r2SCAN meta-GGA predicts that K2Ti4O9 in P-3c1, trigonal has a density of 3.54 g/cm³, an energy above competing phases of 57 meV/atom and a cohesive energy of 6.13 eV/atom. r2SCAN meta-GGA predicts that the (101) face of TiWFe4BeSi in I41md, tetragonal (spin polarization neglected) (remark: may be polar) has a surface energy of 3.42 J/m². DFT (PBEsol) predicts that ordered Mg1.5Hg0.5Pt3Ga in I4/mmm, tetragonal has a volume of 15.3 Å³ per atom. HSE06 hybrid DFT gives Pd2Sc23Ga7O48 in P1, triclinic a computed band gap with spin-orbit coupling of 2.21 eV and an energy above competing phases of 36 meV/atom. r²SCAN+rVV10 predicts that Na2Pt(OH)6 in P-3, trigonal has an exfoliation energy of 35.0 meV/Å². DFT (PBEsol) gives Ag2Mg2AlV3O12 in Cc a shear modulus of 38 GPa and a Young's modulus of 104 GPa. r²SCAN+U gives ordered Na0.5Li0.5CaMnV2P3O12 in P1, triclinic a bulk modulus of 97 GPa. r²SCAN+rVV10 predicts that NaAlSiTeSe3 in P1 has a shear modulus of 11 GPa and a Young's modulus of 27 GPa. RPBE predicts that RbBa4O4 in I4/m, tetragonal (compare: mixture) has a volume in RPBE of 26.75 Å³ per atom, a formation energy in RPBE of -1.991 eV per atom and a largest moment on an atom in RPBE of 0.05 μB. r²SCAN+U+rVV10 predicts that the (31-1) face of Bi2NiMn2O8 in C2/m, monoclinic has a surface energy of 0.86 J/m². DD-RSH-CAM with spin-orbit coupling predicts that Cd4SeS3 in I4/mmm has a computed excess of the least direct gap over the band gap by DD-RSH-CAM of 0.79 eV. HSE06 hybrid DFT gives Li2Mg10N3F13 in I4/mmm, tetragonal a computed band gap of 4.58 eV. HSE06 hybrid DFT predicts that FeOCl-type TiOCl has a magnetic moment of 0.00 μB per atom. r2SCAN meta-GGA gives MnFeSb in P4/nmm a volume of 17.6 Å³ per atom. When TaSi2 (P6222) is measured, the Young's modulus is 357 GPa. When TaSi2 (P6422) is measured, the shear modulus is 151 GPa (295 K, resonant ultrasound spectroscopy). r2SCAN meta-GGA predicts that TaSi2 in Cmcm, orthorhombic has a shear modulus of 68 GPa and a Young's modulus of 180 GPa. r2SCAN meta-GGA predicts that Hf3GeB4 in P-6m2, hexagonal has a magnetic moment of 0.00 μB per atom. r²SCAN+rVV10 gives BiIn2O3F3 in P21/c, monoclinic a shear modulus of 43 GPa and a Young's modulus of 115 GPa. r²SCAN+U predicts that neutral V(O) in Be2FeAl3O8 in P21/m, monoclinic has a change of the net moment by a vacancy of 0.00 μB. r2SCAN meta-GGA predicts that neutral V(Ir) in half-Heusler NbIrSn (Ir-rich limit) has a formation energy of 4.45 eV. Measurements on NbO2 (I41/a) find a formation enthalpy of -796 kJ/mol (298 K, thermochemical tables). r2SCAN meta-GGA predicts that NbO2 in P21/c, monoclinic has a formation energy of -2.78 eV per atom. HSE06 hybrid DFT predicts that BaHf3TiV7O24 in P1, triclinic (remark: the magnetic order is undecided) has a magnetic moment of 0.14 μB per atom. HSE06 hybrid DFT gives LiZn2InSe4 in Pmn21, orthorhombic a volume of 24.6 Å³ per atom. r2SCAN meta-GGA predicts that Ca2MgZnAs2Se in R3m, rhombohedral has a bulk modulus of 57 GPa. r2SCAN meta-GGA gives Na2CaMo6Se8 in P1, triclinic a magnetic moment of 0.00 μB per atom. r²SCAN+rVV10 gives ordered Ga1.5Al0.5O3 in Pna21, orthorhombic an electron effective mass of 0.31 electron masses. r²SCAN+rVV10 gives Cs3GeTe3 in C2/c a density of 4.65 g/cm³, an energy above competing phases of -66 meV/atom and a cohesive energy of 3.00 eV/atom. r2SCAN meta-GGA predicts that neutral V(O) in Ag15Cd4O20 in R3, rhombohedral (O-rich limit) has a formation energy of 0.50 eV. r2SCAN meta-GGA gives Nd2Sc2SnSiO in C2/m, monoclinic a density of 5.82 g/cm³, an energy above competing phases of 2 meV/atom and a states at Fermi level of 0.40 per eV per atom. r²SCAN+rVV10 gives ordered In0.25Ga0.75Te in P21/c, monoclinic a formation energy of -0.41 eV per atom. r2SCAN meta-GGA predicts that the (10-13) surface of CuSe in P63mc has a surface energy of 0.40 J/m². DFT (PBEsol) gives TiMo7N12 in Cm, monoclinic a density of 6.85 g/cm³, an energy above competing phases of 94 meV/atom and a states at Fermi level of 0.20 per eV per atom. r2SCAN meta-GGA predicts that the (110) face of α-V3S has a work function of 3.49 eV.